Calculated properties

Q: What does GGA-PBEsol give for tetragonal TlInCd2F4Cl2 (I4mm) (at a pressure of 2 GPa)?
A: The atomic volume is 19.9 A^3/atom.

Q: What does HSE give for trigonal TlMgYCl6 (P312)?
A: The formation enthalpy is -2.06 eV per atom.

Q: What does HSEsol give for rhombohedral nickel carbide (uniaxial strain ε = +2% along [11-20])?
A: The calculated Eg is 0.00 eV.

Q: What does GGA-PBEsol give for tetragonal BeMg3Se4 (I-42m) (fixed BeMg3S4 cell)?
A: The static dielectric constant κ is 7.0.

Q: What does AM05 give for orthorhombic LiGaSeS (I2_12_12_1)?
A: The formation enthalpy is -0.93 eV per atom.

Task: estimate the GGA-PBEsol result for chalcopyrite magnesium silicon phosphide (under uniaxial strain of +2% in the [110] direction, other dimensions fixed).
Answer: min. optical phonon freq. at Γ (imag. as negative) 118.6 cm-1

Task: estimate the PET-OMat-S (machine-learned potential) result for tetragonal Ta4WRe (P4/mmm) (remark: without LO-TO splitting).
Answer: highest Γ-point phonon frequency 192 cm-1

Q: What does MACE-MPA-0 (machine-learned potential) give for rhombohedral KLa2FeO6 (R-3)?
A: The atomic volume is 15.0 A^3/atom.

Q: What does evGW0@r²SCAN give for tetragonal ordered In0.25Al0.75P (P-4m2) (at a pressure of 0.5 GPa)?
A: The calculated minimum direct band gap is 2.420 eV.

Q: What does r²SCAN give for tetragonal ordered TaW0.5Mo1.5 (P4/mmm)?
A: The calculated density is 14.10 g/cm^3, the nearest-neighbor distance averaged over all atoms is 2.758 angstrom, the a-axis lattice constant is 3.196 angstrom, the c is 9.612 angstrom and the mean distance d_avg of the 8 nearest atoms from the W site is 2.742 angstrom.

Q: What does r²SCAN give for L12 Pt3Pb?
A: The atomic volume is 17.1 A^3/atom.
As measured, Pt3Pb (Pm-3m) has a volume of 16.71 Å³/atom (diffraction).

Q: What does HSE give for cubic Ag3Ga (Pm-3m) ((111)-plane biaxial strain: -0.8%)?
A: The density of states within about 0.2 eV of the Fermi energy is 0.278 states/eV per atom, the average electron speed at the Fermi level is 12.91 10⁵ m/s, the strain energy is 1.152 meV atom⁻¹ and the ⟨σ∥⟩ (tension positive) is -1.385 GPa.

Task: estimate the DD-r²SCANH result for monoclinic fergusonite lutetium niobate (under uniaxial strain of +2.4% in the [100] direction, other dimensions fixed).
Answer: calculated Eg 6.13 eV

Task: estimate the rVV10 result for NiAu2F8 (C2/m).
Answer: min. optical phonon freq. at Γ (imag. as negative) 13.14 cm-1

Q: What does LAK give for Ru4Al3Sn (Pmmm) (on the lattice of Ru4Al3Ge)?
A: The density of states within about 0.2 eV of the Fermi energy is 0.659 states/eV per atom.

Task: estimate the GGA-PBEsol result for wurtsalt ZnZrN2 ((0001)-plane biaxial strain: +3%).
Answer: calculated Eg 2.13 eV

Q: What does SevenNet-0 (machine-learned potential) give for rhombohedral Cu2HfBr6 (R-3)?
A: The formation enthalpy is -1.02 eV per atom.

Q: What does r²SCAN give for Cs2LiAlCl6 (Fm-3m) (+1.5% biaxial strain in the (111) plane) (remark: without LO-TO splitting)?
A: The highest Γ-point phonon frequency is 325 cm-1.

Task: estimate the GGA-PBEsol result for Sc2SbSe (P4/mmm).
Answer: min. optical phonon freq. at Γ (imag. as negative) 62.05 cm-1

Q: What does r²SCAN give for tetragonal Ni2B (dinickel boride) (I4/mcm) ((001)-plane biaxial strain: -2%) (remark: without LO-TO splitting)?
A: The highest Γ-point phonon frequency is 530 cm-1.

Q: What does vdW-DF2 give for tetragonal Sc4HfNbCo6 (I4/mmm)?
A: The magnetization M is 0.27 Bohr magnetons per atom.

Task: estimate the HSE result for rhombohedral Ca2Rh3Zn (R-3m).
Answer: formation enthalpy -0.53 eV per atom

Task: estimate the optB86b-vdW result for orthorhombic TaIrNi (Imm2).
Answer: density of states within about 0.2 eV of the Fermi energy 0.568 states/eV per atom and average electron speed at the Fermi level 3.327 10⁵ m/s

Q: What does r²SCAN give for L10 IrMn (P4/mmm) (strained +5.4% in shear between [110] and [001])?
A: The calculated Eg is 0.00 eV.